Within HSE06@PBE, rutile GeO₂ is found to have a calculated electronic band gap of 3.4 eV. As measured, it has a band gap of 4.68 eV (rutile, 10 K, optical absorption). Within revPBE, the (110) surface of zinc-blende CdSe [F-43m] (4.4 Å film) is found to have a calculated electronic band gap of 1.9 eV. As measured, bulk CdSe (zincblende, F-43m) has a band gap of 1.7 eV (300 K). A two-dimensional crystal of ScSbSeTe₂ [R3m] (2 layers) was studied in rev-vdW-DF2, where its calculated electronic band gap equals 0.0 eV. the hafnium vanadium oxide HfVO₄ [I4̄m2] was studied in DFT-PBEsol, where its calculated electronic band gap equals 0.0 eV. the zirconium titanium silicide ZrTiSi₄ [Pmmn] was studied in PBE+rVV10L, where its calculated electronic band gap equals 0.0 eV. Within HSE06@PBE, HfZrBr₄Cl₄ [P2] is found to have a calculated electronic band gap of 4.4 eV. GeSiO4 [I41md] was studied in HSE06@PBE, where its calculated electronic band gap equals 5.0 eV. The (112̄0) facet of Hf₂Ti₂C₃N [R3̄m] (6.3 Å film) was studied in DFT (LDA), where its calculated electronic band gap equals 0.0 eV.